Simulation summary

Within DFT-r2SCAN, AgCu2SbTe4 (space group I-42m) (+0.75% biaxial strain in the (110) plane) is found to have a volume per atom of 29.8 Å³ per atom.

Within DFT-HSE06, ZnTe (zinc telluride) (space group #87) is found to have a volume per atom of 34.5 Å³ per atom. As measured, ZnTe (F-43m) has a volume of 28.22 Å³/atom (diffraction).

Within DFT-HSE06, Rb₂VF₄ (rubidium vanadium fluoride) (space group #139) is found to have a volume per atom of 17.5 Å³ per atom.

Within DFT-r2SCAN, ZnO (zinc oxide) (space group #216) ((110) plane strained biaxially by -0.8%) is found to have a volume per atom of 11.8 Å³ per atom. Experimentally, unstrained ZnO (P63mc) has a volume of 11.90 Å³/atom (293 K, diffraction).

RbLiMgSe2 (space group I-4m2) was studied in rev-vdW-DF2, where its volume per atom equals 26.0 Å³ per atom.

the Pd-Pt-Au compound Pd₂PtAu (space group #123) was studied in SevenNet-0 (machine-learned potential), where its volume per atom equals 16.0 Å³ per atom.

NbSi₂ (niobium silicide) (space group #63) was studied in DFT-HSE06, where its volume per atom equals 14.8 Å³ per atom. As measured, NbSi2 (P6222) has a volume of 14.60 Å³/atom (diffraction).

Within r2SCAN+rVV10, Pt₂Se₃Te (space group #156) is found to have a volume per atom of 21.9 Å³ per atom.

Within PET-OMat-S (machine-learned potential), Lu₃YO (lutetium yttrium oxide) (space group #221) (at a pressure of 0.5 GPa) is found to have a volume per atom of 22.4 Å³ per atom.

rock-salt CdS ((001) plane strained biaxially by -1%) was studied in PET-OMat-S (machine-learned potential), where its volume per atom equals 20.6 Å³ per atom. In the lab, unstrained CdS (F-43m) shows a volume of 24.81 Å³/atom (diffraction).

Sc₂Se₃ (scandium selenide) (space group #62) was studied in vdW-DF3-opt2, where its volume per atom equals 21.1 Å³ per atom.

the Ru-Rh-In-Ga compound Ru₂Rh₄In₅Ga (space group #107) (uniaxial strain ε = +3% along [110]) was studied in DFT-PBEsol, where its volume per atom equals 15.9 Å³ per atom.

the Zr-Ir-Pd compound ZrIr₂Pd (space group #123) was studied in PET-OMat-S (machine-learned potential), where its volume per atom equals 15.9 Å³ per atom.

ScInSe₃ (scandium indium selenide) (space group #11) was studied in DFT-r2SCAN, where its volume per atom equals 28.0 Å³ per atom.

Mg₄S₃Te (space group #160) was studied in Hartree-Fock, where its volume per atom equals 26.3 Å³ per atom.

Within DFT-PBEsol, AgHg2InS4 (space group Cm) is found to have a volume per atom of 24.6 Å³ per atom.

GePbSi₂C₃Sn (space group #8) was studied in DFT-HSE06, where its volume per atom equals 15.7 Å³ per atom.

Y₂AgAuTe (yttrium silver gold telluride) (space group #187) (at a pressure of 6 GPa) was studied in HISS, where its volume per atom equals 24.7 Å³ per atom.

BaSrInRh3O8 (space group R3m) was studied in DFT-PBEsol, where its volume per atom equals 14.6 Å³ per atom.

Within DFT-HSE06, GaAlTe₃ (gallium aluminum telluride) (space group #9) is found to have a volume per atom of 32.5 Å³ per atom.

Within PBEsol+D3(BJ), CuI (space group P-3m1) is found to have a volume per atom of 23.9 Å³ per atom. As measured, CuI (F-43m) has a volume of 27.74 Å³/atom (diffraction).

Within DFT-PBEsol, zinc-blende SiGe (space group #216) (at a pressure of 1.5 GPa) is found to have a volume per atom of 20.9 Å³ per atom.

CsCl-type ScRu was studied in PET-OMAD-S (machine-learned potential), where its volume per atom equals 15.8 Å³ per atom. Measurements on it find a volume of 16.43 Å³/atom (diffraction).

Al5PAs3Sb (space group R3m) was studied in DFT-r2SCAN, where its volume per atom equals 23.6 Å³ per atom.

Within AM05, Ba2BiSbO6 (space group R-3) is found to have a volume per atom of 16.0 Å³ per atom. Measurements on it find a volume of 15.66 Å³/atom (diffraction).

Sr₂SnO₄ (strontium tin oxide) (space group #64) ((100) plane strained biaxially by -1%) was studied in rigid-ion Morse (force field) (remark: doubtful), where its volume per atom equals 14.8 Å³ per atom.

Within PET-MAD-S 1.6 (machine-learned potential), Ga₅P₃As₂ (space group #160) is found to have a volume per atom of 21.2 Å³ per atom.

the Nb-Pt compound Nb₅Pt (space group #65) was studied in DFT-HSE06, where its volume per atom equals 17.2 Å³ per atom.

Within DFT-HSE06, SrPbO₃ (strontium lead oxide) (space group #140) is found to have a volume per atom of 14.6 Å³ per atom. As measured, SrPbO3 (Pnma) has a volume of 14.54 Å³/atom (diffraction).

the Zr-Ta-Al-Ga compound Zr₄Ta₄Al₃Ga (space group #38) was studied in DFT-r2SCAN, where its volume per atom equals 19.3 Å³ per atom.

the V-Pd-Cu compound VPd₂Cu (space group #123) was studied in mBEEF, where its volume per atom equals 13.4 Å³ per atom.

Within BEEF-vdW, BaNa₂HfSe₃S (space group #8) is found to have a volume per atom of 28.8 Å³ per atom.